Computed values

## half-Heusler MnCoTe
r²SCAN results
formation energy per atom: -0.1 eV per atom

## RhNiBa2O6 (space group Fm-3m)
r2SCAN+U results
formation energy per atom: -1.9 eV per atom

## ThLiNSe (space group R-3m)
r2SCANh results
formation energy per atom: -1.9 eV per atom

## ReCr3O8 (space group P2/m)
r²SCAN results
formation energy per atom: -2.1 eV per atom

## Os3UPa4 (space group Im-3m)
r²SCAN results
formation energy per atom: -0.1 eV per atom

## Cr6Cu3Na4Se12 (space group P2/m)
r2SCAN+rVV10 results
formation energy per atom: -0.8 eV per atom

## NaCuSe (space group F-43m)
HSE results
formation energy per atom: -0.6 eV per atom

## La12Ru2Cu2Ag3 (space group Immm)
r²SCAN results
formation energy per atom: -0.2 eV per atom

## GdCo2Ga3 (space group P6/mmm)
r²SCAN results
formation energy per atom: -0.4 eV per atom

## CuFeO2F (space group Pnma)
r²SCAN results
formation energy per atom: -1.5 eV per atom

## Sr2MnNbO6 (space group C2/m)
r²SCAN results
formation energy per atom: -3.0 eV per atom

## GaPdZrLi (space group F-43m)
HSE results
formation energy per atom: -0.7 eV per atom

## Al2TcTi (space group Fm-3m)
r²SCAN results
formation energy per atom: -0.4 eV per atom

## Sr2Ru3O10 (space group C2/m), no spin
GGA-PBE results
formation energy per atom: -1.5 eV per atom

## CuB4AsS3 (space group Pm)
r²SCAN results
formation energy per atom: -0.2 eV per atom

## KLuS2 (space group R-3m)
HSE results
formation energy per atom: -2.0 eV per atom

## PdNiP4 (space group P21/c)
r²SCAN results
formation energy per atom: -0.4 eV per atom

## CdRbBr3 (space group P63/mmc)
r2SCAN+rVV10 results
formation energy per atom: -1.4 eV per atom
experimental value: CdRbBr3 (Pnma): formation enthalpy = -727 kJ/mol (by solution calorimetry)

## RuYP (space group P4/nmm)
r²SCAN results
formation energy per atom: -1.1 eV per atom

## VAcO4 (space group I41/amd)
r2SCAN+U results
formation energy per atom: -3.2 eV per atom

## W3Hg5S6 (space group P31m)
r2SCAN+rVV10 results
formation energy per atom: -0.5 eV per atom

## Al8Y3Li3 (space group Immm)
GGA-PBE results
formation energy per atom: -0.3 eV per atom

## PdCs2ICl5 (space group I4mm)
r²SCAN results
formation energy per atom: -1.4 eV per atom

## TbZrNiSb4 (space group Pmm2)
r²SCAN results
formation energy per atom: -0.7 eV per atom

## Br2N2H6 (space group R-3m)
vdW-DF2 results
formation energy per atom: -0.2 eV per atom
experimental value: Br2N2H6 (solid): formation enthalpy = -64.8 kcal/mol, or -0.281 eV/atom (298 K)

## RbC2N3 (space group R3), spin-unpolarized
r²SCAN results
formation energy per atom: -0.2 eV per atom

## Rb2NaCrF5 (space group P4/mmm)
r2SCAN+U results
formation energy per atom: -2.9 eV per atom

## AgLi2O2 (space group Immm)
r²SCAN results
formation energy per atom: -1.3 eV per atom

## Ba2Si (space group P63/mmc)
GGA-PBE results
formation energy per atom: -0.3 eV per atom
experimental value: Ba2Si (Pnma): formation enthalpy = -107 kJ/mol (powder, Knudsen effusion vapour pressures)

## K2Bi3 (space group Fmmm)
r2SCAN+rVV10 results
formation energy per atom: -0.4 eV per atom

## P2TeO7 (space group P1)
r²SCAN results
formation energy per atom: -1.9 eV per atom
experimental value: P2TeO7 (phase not stated): formation enthalpy = -1925.9 kJ/mol (298 K)

## Li6SiCl2 (space group Immm)
r²SCAN results
formation energy per atom: -0.9 eV per atom